We ran MACE-MPA-0 (machine-learned potential) on Y4AlSe2 [Cmcm, #63] and found that its volume is 26.4 Å³/atom.

We ran DFT (r2SCAN) on Vac_{F}^0 in BaBe2ZnB2O6F2 [P-3, #147] (42 atoms/cell) and found that its net spin moment of the cell is 1 μB and its largest spin moment on one atom is 0.045 μB.

When YInN2 [Pmmm] is calculated with DFT-PBEsol, the calculated band gap is 0.81 eV.

When PbGeO3 [Pm-3m, #221] is calculated with DFT (r2SCAN), the lattice constant a is 3.845 Å, the density is 9.578 g/cm³, the mean distance to the nearest neighbour is 2.082 Å and the mean distance from Ge to its 6 nearest neighbours is 1.922 Å. Experiment gives PbGeO3 (phase not stated) a density of 6.54 g/cm³ (single crystal).

When the (11-20) surface of Cd4ZnSTe4 [R3m] (6.6 Å film) is calculated with DFT (LDA), the electron affinity is 3.91 eV.

When Fe5Pt2PdNi2(1 1 0) surface [P4/mmm, #123] (3.7 Å thick film) is calculated with DFT (r2SCAN), the density of states within about 0.2 eV of the Fermi level is 0.764 states/eV per atom, the spin polarisation near the Fermi level is -65.57 % and the largest spin moment on one atom is 3.351 μB.

We ran DFT-PBEsol on Pd substituting for Pt in SrPtAl6 [P4/mmm] (1 in 4) and found that its density of states within about 0.4 eV of the Fermi level is 0.296 states/eV per atom.

When Fe_{Mn} in Mn2Cr3GaS8 [R-3m, #166] (sublattice concentration 1/4) is calculated with DFT (r2SCAN), the substitution energy is 1.39 eV.

We ran hybrid DFT (HSE06) on Zr2Ir6B(1 1 1) surface [Fm-3m, #225] (9.3 Å thick film) and found that its calculated band gap is 0.00 eV.

We ran hybrid DFT (HSE06) on O_{i}^0 in HfTi2O6 [Cm, #8] (36 atoms/cell) and found that its calculated widest gap near the Fermi level is 3.829 eV and its calculated gap between filled and empty levels is 3.829 eV.

When Au2Ag(1 0 0) surface [Cmcm, #63] (10.2 Å thick film) is calculated with r2SCAN+D3(BJ), the work function is 4.69 eV.

We ran vdW-DF-cx on a neutral In vacancy (site 3 of 7) in In7GaPAs7 [P1] (32-atom cell, from the pure elements) (remark: doubtful: it includes the strain energy of another functional's geometry) and found that its defect formation energy is 2.90 eV.

We ran DFT (r2SCAN) on Cu_{Ni} (site 1 of 4) in MgSc3Ni8 [Cm, #8] (sublattice concentration 1/24) and found that its lattice constant a is 8.367 Å, its lattice constant b is 4.831 Å, its lattice constant c is 8.355 Å, its mean distance from the doped site to its 6 nearest neighbours is 2.429 Å and its change in volume per atom is 0.373 %.

We ran PET-OMAD-S (machine-learned potential) on Ba2CaWO6(1 1 0) surface [Fm-3m, #225] (5.9 Å thick film) and found that its surface energy is 0.95 J/m2.

When Ca2NiCuSn4 [Amm2, #38] is calculated with hybrid DFT (HSE06) (remark: doubtful: it includes the strain energy of another functional's geometry), the energy of formation is -0.43 eV/atom.

When Au_{Pt} in HfPtNi4 [F-43m, #216] (sublattice concentration 1/4) is calculated with BEEF-vdW, the substitution energy is 0.48 eV.

When As_{Si} (site 1 of 2) in PdSi3P4 [I-42m, #121] (sublattice concentration 1/12) is calculated with rVV10 (remark: doubtful: it includes the strain energy of another functional's geometry), the substitution energy is 1.76 eV.

We ran DFT (r2SCAN) on Ag substituting for Si in Ti5Si3 [P63/mcm] (1 in 12) and found that its lattice constant a is 7.470 Å, its lattice constant c is 5.141 Å, its mean distance from the doped site to its 11 nearest neighbours is 2.770 Å and its change in volume per atom is 1.217 %.

When Ir_{Ru} in SrRuO3 [I4/mcm, #140] (sublattice concentration 1/8) is calculated with DFT (r2SCAN), the lattice constant a is 5.520 Å, the lattice constant c is 7.974 Å, the mean distance from the doped site to its 6 nearest neighbours is 2.007 Å and the change in volume per atom is 0.167 %.

When La_{Dy} in DyNi4Cd [F-43m, #216] (sublattice concentration 1/4) is calculated with hybrid DFT (HSE06) (remark: not the ground state), the density of states within about 0.4 eV of the Fermi level is 0.346 states/eV per atom, the spin polarisation near the Fermi level is -17.13 %, the net spin moment of the cell is 19.94 μB and the largest spin moment on one atom is 4.911 μB.

We ran PBEsol+DMFT on Li3SbNi2O6 [C2/m, #12] and found that its largest lasting moment of a d shell in the paramagnet is 1.879 μB and its largest instantaneous moment of a d shell is 1.911 μB.

When the (100) surface of CaZnAl [Imm2] (9.0 Å film) is calculated with DFT (r2SCAN), the work function is 3.70 eV.

We ran DFT (LDA) on CrSbS3 [Pnma, #62] and found that its largest spin moment on one atom is 3.226 μB. As measured, it has an ordered moment of 2.37 μB (for Cr, neutron powder diffraction).

We ran DFT (r2SCAN) on the (11-20) surface of WCo [R-3m] (6.7 Å film) and found that its surface energy is 2.81 J/m2.

When Mg_{Pt}^0 (12-fold site) in MgPt5Sn [P4/mmm, #123] (pure-element reservoirs, 28-atom supercell) is calculated with DFT-PBEsol, the defect formation energy is -1.07 eV.

We ran PET-OMat-S (machine-learned potential) on Pu4BiSb3 [Pm-3m] and found that its bulk modulus is 49 GPa.

When Ba3SeO6 [R-3, #148] is calculated with hybrid DFT (HSE06), the calculated widest gap near the Fermi level is 4.636 eV and the calculated gap between filled and empty levels is 4.636 eV.

When Ag_{Ir} (site 1 of 3) in Ir5Al [Cmmm, #65] (sublattice concentration 1/30) is calculated with optB88-vdW, the density of states within about 0.4 eV of the Fermi level is 0.889 states/eV per atom.

When VCo8 [I4/mmm, #139] is calculated with DFT (r2SCAN) (remark: doubtful), the net moment is 1.30 μB/atom.

We ran HSE12s on Y3ZnGa2(1 1 0) surface [P4/mmm, #123] (5.0 Å thick film) and found that its calculated band gap is 0.00 eV.

When Sc8TeSe3 [Amm2, #38] is calculated with rMS-RPBEl (remark: doubtful: it includes the strain energy of another functional's geometry), the energy of mixing from Sc2Te and Sc2Se in the I4/mmm structure is 13.59 meV/atom.

We ran DFT (r2SCAN) on the (100) surface of SrAl2Te4 [I422] (16.4 Å film) and found that its electron affinity is 3.70 eV.